{"compound": "BN", "space_group": "P-6m2", "method": "rev-vdW-DF2", "remark": "without LO-TO splitting", "highest Γ-point phonon frequency [cm^-1]": 1350, "experiment": "BN (hexagonal, AA' stacking, P63/mmc): highest zone-centre phonon 1367 cm⁻¹ (infrared spectroscopy)"}